ordered In<sub>0.5</sub>Al<sub>0.25</sub>Ga<sub>0.25</sub>N (space group Pm)
functional: HSE06@PBE
calculated largest energy gap near the Fermi level: 1.665 eV
calculated gap between the highest occupied and lowest unoccupied levels: 1.665 eV

GeSi2N4 (space group Cc), Bi substituting for Ge, 1 in 4
functional: DFT (PBEsol)
calculated largest energy gap near the Fermi level: 1.439 eV
calculated gap between the highest occupied and lowest unoccupied levels: 0.000 eV

rutile GeO<sub>2</sub> (space group P4<sub>2</sub>/mnm), fluorine-on-oxygen substitution, biaxial ε<sub>∥</sub> = -1.6% on (001), 12.5% F
functional: DFT (PBEsol)
calculated largest energy gap near the Fermi level: 0.872 eV
calculated gap between the highest occupied and lowest unoccupied levels: 0.000 eV
experimental value: undoped GeO2 (rutile, P42/mnm): band gap 4.68 eV (10 K, optical absorption)

Li8SeS3 (space group Pm-3m)
functional: HSE06@PBE
calculated largest energy gap near the Fermi level: 3.992 eV
calculated gap between the highest occupied and lowest unoccupied levels: 3.992 eV